DFT results

Sc6InGa2S3 (scandium indium gallium sulfide) in C2/m, monoclinic
functional: MACE-MPA-0 (machine-learned potential)
formation energy per atom: -1.2 eV atom⁻¹

Sc3GaN (scandium gallium nitride) in Pm-3m, cubic
functional: rev-vdW-DF2
DOS near E_F (about ±0.2 eV): 0.443 states/eV per atom

MgPtCu2 in P4/mmm
functional: r2SCAN meta-GGA
V/N: 14 Å³ per atom

zirconium(IV) carbide in P6/mmm, hexagonal
functional: HSE06 hybrid DFT
V/N: 13 Å³ per atom
experimental value: ZrC (Fm-3m): volume = 12.98 Å³/atom (298 K, diffraction)